First-principles data

crystal	symmetry	method	calculated band gap [eV]	experiment
Zn2SnPSb	P4mm	GGA-PBEsol	0.0	-
trigonal Cs3Sb2Cl9	P321	PBE0@PBE	3.8	optical gap 2.86 eV (single crystal, 295 K, UV-vis absorption edge)